CdBe4Te5 (I-4m2), Tl atom occupying a Cd lattice site by the study of a defect (r2SCAN+rVV10, against HSE06's band edges) -> mid-gap defect formation energy in the most favourable chemical-potential limit 1.10 eV, defect formation energy E_f (most stable site, E_F at mid-gap, growth conditions favoring the defect) 1.10 eV
Ta2Te3 (C2/m) by r2SCAN+D4 -> shear modulus G 24 GPa, Young's modulus (Y) 60 GPa
Ge4Se3S (P-1) by HSE06 -> calculated bandgap energy 1.5 eV; vs measured: GeS0.25Se0.75 (alloy, Pnma): band gap = 1.27 eV (nanostructure, diffuse reflectance)
SrSnO2 (Pmmn) by the RPA on parting layers (on PBEsol's orbitals, with r2SCAN+rVV10's spacing and relaxation) -> RPA interlayer binding energy 20.1 meV/Å²
Hg2CdSe2S (P3m1) by r2SCAN+rVV10 -> magnetic moment 0.0 Bohr magnetons per atom
Ta5W3 (P4/mmm), (112) facet by r2SCAN -> E_surf 3.1 J/m^2
Y5Si4 (P2_1/c) by r2SCAN -> mean formation energy of a set of vacancies 1.30 eV
cryolite-type potassium hexafluoroyttrate (P2_1/c) by r2SCAN -> bulk elastic modulus 35 GPa
CaZrSi2O7 (C2) by PBEsol -> mass per unit volume 3.65 g/cc, decomposition energy ΔE_d (compound minus competing phases) 12 meV per atom; vs measured: density = 3.624 g/cm³ (gittinsite, calculated from cell, X-ray)
L12 MnPd3 (Pm-3m), (111) facet by the study of a molecule's splitting in DFT (r2SCAN, on a path from the gas that only a learned potential relaxed) (remark: on (111)) -> r²SCAN barrier height E_b for dissociative chemisorption of gaseous H2 0 eV
BiGa3Te2 (I4/mmm), (110) surface by RPBE -> E_surf 0.1 J/m^2
Sc3AsS (Pnma) by r2SCAN (remark: the magnetic order is undecided) -> max. atomic moment 0.11 μ_B, μ_0M_s 0.05 T, abs(P(E_F)) 5 %, FM stabilisation energy against the most favourable competing order 1 meV per magnetic atom
Sb4SiSe7 (P-3m1), (10-13) facet by r2SCAN+rVV10 -> E_surf 0.3 J/m^2
InAsTe3 (Cm) by HSE06 -> calculated bandgap energy 0.0 eV
CaLuF5 (C2/c) by r2SCAN -> ΔH_f -4.2 eV/atom
Sr3Ca4Co4Ge(PO4)8 (P1) by r2SCAN+U -> max. atomic moment 2.58 μ_B, μ_0M_s 0.00 T, FM stabilisation energy against the most favourable competing order -2 meV per magnetic atom
Ba3SrCa2W2O12 (P1) by r2SCAN -> high-frequency dielectric constant ε_∞ (r2SCAN) 4.13
Ta4C3 (R3m) by r2SCAN (remark: −1.31 eV on another face) -> r²SCAN adsorption energy of H -1.093 eV
Zn3BeS4 (R3m), Ag atom occupying a Zn lattice site by the study of a defect in DD-RSH-CAM (with r2SCAN's lattice and size correction) -> DD-RSH-CAM donor ionization energy 4.16 eV, defect acceptor ionization energy E_A − E_V from DD-RSH-CAM 1.08 eV, deepest defect level from the nearest band edge (DD-RSH-CAM) 1.08 eV
CsNa6Au2 (R-3m) by r2SCAN+rVV10 -> bulk elastic modulus 12 GPa
indium vanadate-III by r2SCAN, Reuss's bound at 300 K -> bulk modulus in the Reuss approximation at T = 300 K from the r2SCAN meta-GGA 80.0 GPa; vs measured: bulk modulus = 69 GPa (CrVO4-type)
Ni8Ir2Ge (C2/m), (001) facet by r2SCAN -> E_vac − E_F 4.6 eV
In2HfS3 (P2_1/m) by r2SCAN+rVV10 -> bulk elastic modulus 26 GPa
Pd3Pb2Se2 (R-3m) by r2SCAN -> average volume per atom 22 Å³ per atom